silica in I-42d, no. 122 / r2SCAN+D3(BJ) / static dielectric constant ε_0: 4 [experimental value: SiO2 (amorphous): static permittivity 3.9 (298 K)]
Ba2IrNi in R3m, no. 160 / HSE06+D3(BJ) / atomic volume: 31 A^3/atom
Cs2InScS4 in P-3m1, no. 164 / HSE / calculated electronic band gap: 3.0 eV
Sc2MnFeAu8 in I4/mmm, no. 139 / PET-OMat-S (machine-learned potential) (remark: without LO-TO splitting) / highest Γ-point phonon frequency: 242 cm⁻¹
MgCd3SeTeS2 in Amm2, no. 38 / GW (G0W0@PBEsol) / calculated electronic band gap: 1.6 eV
Ba2GaNbO6 in Fm-3m, no. 225 / DD-r2SCANH / calculated electronic band gap: 5.6 eV
MgCdZn2 in Cmmm, no. 65 / GGA-PBEsol / compression modulus: 60 GPa
BeOsSn in I4mm, no. 107 / HSE / calculated electronic band gap: 0.5 eV
InGaAl2N4 in Pmm2, no. 25 / PET-OMat-S (machine-learned potential) / E_form: -0.8 eV/atom
CoCuAg8 in Cmmm, no. 65 / HSEsol (remark: not the ground state) / density of states N(E) averaged over approximately E_F ± 0.2 eV: 0.227 states/eV per atom / spin polarisation of the electronic states near the Fermi level: 1.77 % / maximum spin magnetic moment on a single atom: 2.062 μB
NaLi2AcP2 in P-3m1, no. 164, under biaxial strain of -1.5% in the (0001) plane / HSE / calculated electronic band gap: 1.4 eV
Ti4InSiN2 in P-6m2, no. 187 / r2SCAN+SOC / density of states N(E) averaged over approximately E_F ± 0.2 eV: 0.506 states/eV per atom
PdAuIn2 in P-3m1, no. 164, under biaxial strain of +3% in the (0001) plane / HSE / lowest Γ-point phonon frequency excluding acoustic modes (imaginary reported as negative): 72.98 cm⁻¹
CsAuICl in Cm, no. 8 / GW (G0W0@HSE06) / calculated minimum direct energy gap: 6.688 eV
Y2WMo in P4mm, no. 99 / PET-OMat-S (machine-learned potential) / lowest Γ-point phonon frequency excluding acoustic modes (imaginary reported as negative): 68.56 cm⁻¹
Cs2Ge2O3 in R-3m, no. 166 / r²SCAN (remark: without LO-TO splitting) / highest Γ-point phonon frequency: 642 cm⁻¹
LaCo2B2 in I4/mmm, no. 139, at p = 12 GPa / HSE / calculated electronic band gap: 0.0 eV [experimental value: LaCo2B2 (I4/mmm) at ambient pressure: band gap 0 eV (metallic, no gap)]
stannite Ag2ZnSnTe4 / HSE / E_form: -0.3 eV/atom
LaPtNiAl in R3m, no. 160 / r²SCAN / atomic volume: 20 A^3/atom
Sr2ZnPAs in Cmc2_1, no. 36 / r²SCAN / cell parameter a: 4.255 Å / lattice parameter b: 16.22 Å / lattice constant c: 7.610 Å / volumetric mass density: 4.383 g/cm^3 / avg. NN distance r_NN: 2.727 Å
strontium peroxide in Immm, no. 71 / GGA-PBEsol / mean clamped-ion dielectric constant: 3.216 / isotropically averaged refractive index n(λ → ∞): 1.793
Mg2PdAuAl in C2/c, no. 15 / GGA-PBEsol / atomic volume: 18 A^3/atom
Ni2CuPb in I4/mmm, no. 139 / PET-OMat-S (machine-learned potential) / shear modulus (VRH average): 32.27 GPa / Young's modulus (Voigt–Reuss–Hill average): 89.29 GPa / C11: 165.1 GPa / C12: 103.1 GPa / C13: 116.2 GPa / C33: 148.1 GPa
germanium nitride in P31c, no. 159, +2.4% axial strain along [11-20] at fixed cross-section / HSE / calculated electronic band gap: 3.5 eV
MgYZn2Pb in I-4m2 / HSE (remark: without LO-TO splitting) / highest Γ-point phonon frequency: 255 cm⁻¹
Sr4N2BrI in R-3m, no. 166 / r²SCAN / cell parameter a: 3.975 Å / lattice constant c: 45.22 Å / volumetric mass density: 4.712 g/cm^3 / avg. NN distance r_NN: 2.825 Å
Cd6TiO8 in Fm-3m / PBEsol+U (remark: doubtful: the gap is so narrow that the bands may be inverted) / CBM effective mass: 0.19 mₑ
Hf4SnPbAs6 in I-42m, no. 121, in the Hf4PbGeAs6 lattice / HSE / calculated electronic band gap: 0.0 eV
TiSi3C4 in R3m / HSE / calculated minimum direct energy gap: 2.367 eV / harmonic mean of the directional hole effective masses: 0.674 mₑ / shear modulus (VRH average): 98.95 GPa / Young's modulus (Voigt–Reuss–Hill average): 257.2 GPa / C11: 439.9 GPa / C12: 113.7 GPa
sodium tantalate in R-3, no. 148 / GGA-PBEsol (remark: without LO-TO splitting) / highest Γ-point phonon frequency: 781 cm⁻¹
Na2InBiIBr5 in P1, no. 1 / r²SCAN / atomic volume: 35 A^3/atom
tantalum phosphide in I4_1md, no. 109, +1.6% biaxial strain in (001), no Poisson relaxation / DFT-LDA (remark: without LO-TO splitting) / highest Γ-point phonon frequency: 400 cm⁻¹ [experimental value: unstrained TaP (I41md): highest zone-centre phonon 411 cm⁻¹ (single crystal, Raman at room temperature)]